Computed values

- ZnPbPSb (space group Pmm2, No. 25): PET-OMat-S (machine-learned potential) bulk modulus 45 GPa
- orthorhombic tridymite (silicon dioxide) (space group C2221, No. 20), uniaxially strained by +2.4% along [100]: LDA volume 13.5 Å³/atom [experiment: unstrained SiO2 (C2221): volume 15.08 Å³/atom (diffraction)]